Within r2SCAN, Ca$_{3}$MgAu$_{6}$Ge$_{4}$ (calcium magnesium gold germanide) (No. 44) is found to have a lightness (L*) of 77, a CIE 1976 a* coordinate of 0.00, a CIELAB b* of -3 and a C* of 3.
Within r2SCAN, TbNi4B (P6/mmm) is found to have a formation enthalpy of -0.5 eV/atom.
Within r2SCAN, Be$_{3}$O$_{8}$P$_{2}$ (No. 15) is found to have an elastic modulus c$_{44}$ of 90.3 GPa, an elastic modulus c$_{55}$ of 84.2 GPa, an elastic modulus c$_{66}$ of 78.3 GPa, an elastic modulus c$_{15}$ of -15.5 GPa, an elastic modulus c$_{25}$ of 14.4 GPa and an elastic modulus c$_{35}$ of 4.0 GPa.
Within HSE06, CsCl-type PbSe is found to have a computed E$_{g}$ of 0.0 eV. Experiment gives PbSe (phase not stated) a band gap of 0.27 eV (300 K, direct, at L point).
Cu$_{9}$S$_{8}$ (copper sulfide) (No. 225) was studied in r2SCAN, where its dip position in the reflection spectrum equals 560 nm and its R at the reflectance dip equals 26 %.
Mn13Al4Sb2Si2O28 (C2/m) was studied in r²SCAN+U, where its computed E$_{g}$ equals 1.9 eV.
the Zr-Nb-Mo compound ZrNb$_{2}$Mo (No. 71) was studied in r2SCAN, where its energy width ΔE of the hyperbolic window equals 0.00 eV and its interband ε$_{2}$ averaged over 800–2500 nm equals 36.
Within r²SCAN shifted to the HSE06 gap, K$_{3}$Y$_{2}$RhO$_{6}$ (potassium yttrium rhodium oxide) (No. 12) is found to have a threshold energy for direct absorption of 1 per micrometer of 3.85 eV, a computed onset energy in excess of the band gap E$_{g}$ of 0.09 eV, a threshold energy for direct absorption of 10 per micrometer of 3.93 eV, a direct absorption coefficient at 589 nm of 0.00 per μm and an ideal solar cell efficiency η (thickness L = 0.5 μm, direct absorption) of 0.2 %.
I$_{4}$O$_{12}$PbPd (No. 1) was studied in r2SCAN, where its Pugh ratio (K/G) equals 1.49, its longitudinal wave velocity equals 2.94 km s⁻¹, its transverse wave speed c$_{T}$ equals 1.75 km s⁻¹, its mean sound speed equals 1.94 km s⁻¹, its characteristic Debye temperature Θ equals 228 K and its κ$_{L}$,min equals 0.56 W m⁻¹ K⁻¹.
Within r²SCAN+U+rVV10 shifted to the HSE06 gap, RbAgNiCl6 (P312) is found to have an ordinary refractive index at 589 nm of 2.66 and a refractive index n$_{c}$ at 589 nm of 1.49.
Within r2SCAN, the W-Mn-Rh compound WMnRh$_{2}$ (No. 123) is found to have a plasma energy of 5.06 eV, an rms band velocity at the Fermi level of 4.24 ×10⁵ m/s, a figure of merit ρ$_{0λ}$ of 9.69 ×10⁻¹⁶ Ω m², a lowest plasma frequency ω$_{p}$ of 4.68 eV, a Drude plasma energy (maximum over directions) of 5.75 eV and a resistivity–mean free path product along the best axis of 8.29 ×10⁻¹⁶ Ω m².
Bi$_{2}$La$_{4}$SbSe (No. 10) was studied in r²SCAN+rVV10, where its DOS(E$_{F}$) equals 0.31 per eV per atom.
Within r2SCAN, the Sc-Hf-Rh compound Sc$_{2}$HfRh (No. 123) is found to have an atomic volume of 20 Å^3/atom.
Al$_{3}$NO$_{3}$ (No. 62) was studied in r2SCAN, where its electron band mass equals 0.39 m_e.
K4Au6S5 (P-62c) was studied in r²SCAN+rVV10, where its electron density-of-states effective mass equals 0.34 m_e, its effective density of states in the conduction band at 300 K equals 4.9e+18 cm^-3, its energy of the next conduction band above the lowest one equals 1.37 eV, its valence-band hole effective mass equals 3.7 m_e, its density of states effective mass of holes equals 6.3 m_e and its valence-band effective DOS at 300 K equals 4e+20 cm^-3.
Within r2SCAN, LaPdRhSbSn (No. 129) is found to have a Bader volume averaged over La sites of 22.9 Å^3, a Bader volume averaged over Rh sites of 22.6 Å^3, a Bader volume averaged over Pd sites of 20.6 Å^3, a Bader volume averaged over Sn sites of 21.1 Å^3 and a Bader volume averaged over Sb sites of 24.1 Å^3.
Within r²SCAN+rVV10 shifted to the HSE06 gap, H$_{2}$SeTl$_{2}$ (No. 12) is found to have a long-wavelength limit of the optical refractive index n$_{∞}$ of 2.49, an electronic contribution to the dielectric constant of 6.19, a real refractive index (589 nm) of 2.94, a long-wavelength birefringence of 0.159, an optical anisotropy Δn (589 nm) of 0.425 and a threshold energy for direct absorption of 1 per micrometer of 1.98 eV.
the La-Y-Sc compound LaYSc$_{6}$ (No. 187) was studied in r2SCAN, where its lanthanum 5d density of states at the Fermi energy per eV per lanthanum atom equals 0.93, its lanthanum 4f density of states at the Fermi energy per eV per lanthanum atom equals 0.14, its yttrium 4d density of states at the Fermi energy per eV per yttrium atom equals 0.95 and its scandium 3d density of states at the Fermi energy per eV per scandium atom equals 0.99.
BaMn$_{2}$Ti$_{2}$O$_{7}$ (barium manganese titanium oxide) (No. 44) was studied in r2SCAN, where its mean Mn spin moment together with the spin it induces in its surroundings equals 4.93 μB.
Within r2SCAN, KZrSnF7 (Pmna) is found to have an atomic volume of 15 Å^3/atom. As measured, it has a volume of 15.50 Å³/atom (diffraction).
Within r2SCAN, the Ba-Mg-Zn-Al compound Ba$_{2}$Mg$_{4}$Zn$_{3}$Al (No. 115) is found to have a Ba-site V$_{zz}$ of -1.25 ×10²¹ V/m², a quadrupole asymmetry parameter for barium of 0.34, a magnitude of the Ba quadrupole coupling constant of 7.15 MHz, a highest ν$_{NQR}$(Ba) of 3.64 MHz, an Al-site V$_{zz}$ of -2.21 ×10²¹ V/m² and a quadrupole asymmetry parameter for aluminum of 0.00.
BaCoGe$_{2}$ (barium cobalt germanide) (No. 63) was studied in r2SCAN, where its plasma energy equals 2.49 eV, its rms band velocity at the Fermi level equals 3.64 ×10⁵ m/s, its figure of merit ρ$_{0λ}$ equals 30.7 ×10⁻¹⁶ Ω m², its lowest plasma frequency ω$_{p}$ equals 1.08 eV, its Drude plasma energy (maximum over directions) equals 3.72 eV and its resistivity–mean free path product along the best axis equals 13.5 ×10⁻¹⁶ Ω m².
La$_{2}$O$_{4}$SeSi (No. 57) was studied in r2SCAN, where its Bader volume averaged over La sites equals 18.9 Å^3, its Bader volume averaged over Si sites equals 2.8 Å^3, its Bader volume averaged over O sites equals 14.0 Å^3 and its Bader volume averaged over Se sites equals 33.5 Å^3.
Within r2SCAN, Ta$_{2}$CoIrGe$_{2}$ (tantalum cobalt iridium germanide) (No. 6) is found to have a valence-band separation E$_{v1}$ − E$_{v2}$ of 0.00 eV.